Computed values

1. SnO2 (P42/mmc): r²SCAN+rVV10 volume 28 Å³/atom [experiment: SnO2 (P42/mnm): volume 11.91 Å³/atom (diffraction)]
2. Ga2SeS (R3m): r²SCAN volume 24 Å³/atom
3. ZnMgS2 (Pmc2_1): HSE volume 21 Å³/atom
4. SnMoO2 (C2/m): r²SCAN volume 15 Å³/atom
5. CsTiWO8As (P3): r²SCAN volume 18 Å³/atom
6. MoZn3 (Pm-3m): GGA-PBEsol volume 14 Å³/atom
7. MgMnGe3O8 (P63mc): r²SCAN+U volume 11 Å³/atom
8. alpha-ThSi2-type SrSi2: r²SCAN volume 23 Å³/atom [experiment: volume 22.63 Å³/atom (diffraction)]
9. HgAuCu (F-43m): r²SCAN+rVV10 volume 18 Å³/atom
10. ScCaO2 (Fd-3m): r²SCAN volume 12 Å³/atom
11. Pb8LiCs7 (Pa-3): r²SCAN+rVV10 volume 48 Å³/atom
12. LaBaO2 (I4_1/amd): r²SCAN volume 19 Å³/atom
13. TiRhBi (F-43m): r²SCAN volume 20 Å³/atom
14. AlNa2GeO3N (Pmn2_1): HSE volume 13 Å³/atom
15. TeSeO4 (Ima2): HSE volume 16 Å³/atom [experiment: TeSeO4 (P1): volume 15.14 Å³/atom (diffraction)]
16. TlZnLaSr (Cmcm): r²SCAN volume 32 Å³/atom
17. NiDySi (Pnma): r²SCAN volume 17 Å³/atom
18. In2Sn2Sb3 (R-3m): rev-vdW-DF2 volume 29 Å³/atom
19. FeCrO3 (Pna21): r²SCAN+U volume 10 Å³/atom
20. InRh3Mg3 (R-3m): r²SCAN volume 17 Å³/atom
21. Nb4TiHfO8N4 (Pc): HSE volume 11 Å³/atom
22. Zn2Cd2BaSe5 (P-4m2): r²SCAN+rVV10 volume 26 Å³/atom
23. BeHgTe2 (I-42d): r²SCAN volume 28 Å³/atom
24. Mn4RbO8 (C2/m): r²SCAN volume 11 Å³/atom
25. Rh2NiY3 (Cmcm): r²SCAN volume 21 Å³/atom
26. NbSe (R-3m): r²SCAN volume 20 Å³/atom
27. CaMnAlF7 (P2/m): r²SCAN+U volume 14 Å³/atom
28. Sc15Os5C19 (P-1): r²SCAN+rVV10 volume 12 Å³/atom
29. TiS3 (P2_1/m): rev-vdW-DF2 volume 18 Å³/atom [experiment: volume 18.12 Å³/atom (293 K, diffraction)]
30. CdZnS4 (P-4): r²SCAN volume 22 Å³/atom
31. Mg4Te3S (P3m1): r²SCAN+rVV10 volume 30 Å³/atom
32. Ti3Cu3O8 (C2/m): r²SCAN+U volume 16 Å³/atom